Calculated properties

1. ordered Ta0.5Nb0.5C (space group P-3m1, no. 164): r²SCAN density of states N(E) averaged over approximately E_F ± 0.2 eV 0.396 states/eV per atom, mean Fermi speed 4.598 10⁵ m/s
2. rhombohedral Al4C3 (space group R-3m, no. 166): PET-OMat-S (machine-learned potential) cell volume per atom 11.7 Å3/atom; vs expt.: volume 11.42 Å³/atom (diffraction)
3. delafossite ScCuO2 (space group R-3m): LDA cell volume per atom 12.2 Å3/atom; vs expt.: volume 12.75 Å³/atom (diffraction)
4. NbRuGa2 (space group I-4m2, no. 119), constrained to the NbRuAl2 lattice: PBEsol lowest q = 0 optical phonon frequency ν_opt (minus sign if imaginary) 103.7 cm^-1
5. ZnSiN2 (space group R3m, no. 160), -4.5% biaxial strain parallel to (0001): revPBE+D3(BJ) cell volume per atom 9.7 Å3/atom
6. w-BN (space group P63mc), +1.5% shear strain between [11-20] and [0001]: SCAN direction-averaged hole mass m_h (harmonic mean) 0.664 m₀, E_strain 1.427 meV per atom, stress in shear 5.355 GPa
7. antifluorite Na2O, P = 5 GPa: PBE+D3 cell volume per atom 12.8 Å3/atom; vs expt.: Na2O (Fm-3m) at ambient pressure: volume 14.25 Å³/atom (diffraction)
8. TiAg (space group P4/nmm, no. 129): PBEsol ab-plane electron-phonon resistivity at 300 K 13.45 μΩ·cm, phonon contribution to the c-axis resistivity at 300 K 22.63 μΩ·cm, EPC constant λ 0.234, electron mean free path at 300 K 8.614 nm
9. wurtzite BeO, -1% biaxial strain parallel to (0001): PBEsol on HSE06 bands+SOC electron mobility averaged over all directions at 300 K 449.6 cm² V⁻¹ s⁻¹, directionally averaged electron mobility in the plane of the applied strain at T = 300 K 442.3 cm² V⁻¹ s⁻¹, μ_n (300 K, normal to strain plane) 464.2 cm² V⁻¹ s⁻¹
10. VZrTiN3 (space group I4mm, no. 107): PET-OMAD-S (machine-learned potential) elastic stiffness c44 90.73 GPa, Voigt-Reuss-Hill Poisson ratio ν_VRH 0.272, aggregate compressional wave velocity V_P 8.233 km/s, shear sound speed (polycrystalline) 4.604 km/s, Debye temperature Θ_D from the average sound velocity 708.0 K
11. cristobalite-type BAsO4 (space group I-4), at 5 GPa: LDA electron effective mass m* 0.62 m₀
12. ordered Cd0.5Zn0.5S (space group R3m, no. 160): HSE03 calculated minimum direct band gap 2.304 eV
13. YGaN2 (space group P3m1, no. 156): PBEsol (remark: doubtful) static k value 14.4
14. CuAlO2 (space group P63/mmc, no. 194), constrained to the CuGaO2 lattice: PBEsol mean nearest-neighbour distance 1.913 angstrom, avg. NN distance at the Al site (6 neighbors) 1.968 angstrom
15. chalcopyrite-type LiPN2, under uniaxial strain of +1% in the [100] direction: PBEsol Hill shear modulus 98.01 GPa, VRH-averaged elastic modulus E 236.7 GPa, E_strain 0.529 meV per atom, uniaxial stress (+ tensile, − compressive) 1.873 GPa, Voigt-Reuss-Hill Poisson ratio ν_VRH 0.207
16. AuIn2 (space group Fm-3m, no. 225): PBEsol formation energy from the elements -0.25 eV per atom; vs expt.: formation enthalpy -18 kcal/mol (298.15 K)